## ScAgGa (P6₃/mmc, #194)
r2SCAN+rVV10 results
calculated band gap: 0.00 eV

## CdCl2-type cobalt chloride (R-3m, #166), sheet, layer number N = 1
r2SCAN+SOC results
calculated band gap: 1.51 eV
experiment: CoCl2 (R-3m): band gap 3.9 eV (film, 1 layer, scanning tunnelling spectroscopy at low temperature)

## YAuSi (P63mc), (11-20) surface, 4.3 Å film
DFT-HSE06 results
calculated band gap: 0.85 eV

## (110) Fe₃Co₃Pt₂Ni₂ surface (P4mm, #99), 5.9 Å thick film
DFT-HSE06 results
calculated band gap: 0.00 eV

## BaLa₃, (11-20) film, ~11 Å thick, outermost Ba replaced by Sr
HSE12s results
calculated band gap: 0.00 eV

## (100) Na₃AuO₂ surface (P4₂/mnm, #136), 14.5 Å thick film
DFT-r2SCAN results
calculated band gap: 1.75 eV

## (100) Hf₂B₃ surface (Cmcm, #63), 6.9 Å thick film
HSEsol results
calculated band gap: 0.00 eV

## La2CuSi (R3m), (11-20) surface, 8.4 Å film
DFT-HSE06 results
calculated band gap: 0.00 eV

## MgBeSn2As4 (I-4), (100) surface, 14.4 Å film
DFT-HSE06 results
calculated band gap: 1.40 eV

## MgCoSn (P4/nmm, #129)
DFT-PBEsol results
calculated band gap: 0.00 eV

## (110) TiRhCu surface (I4mm, #107), 6.7 Å thick film
DFT-HSE06 results
calculated band gap: 0.00 eV

## Co6Al5Ge (Cmmm), (010) surface, 6.0 Å film
DFT-PBEsol results
calculated band gap: 0.00 eV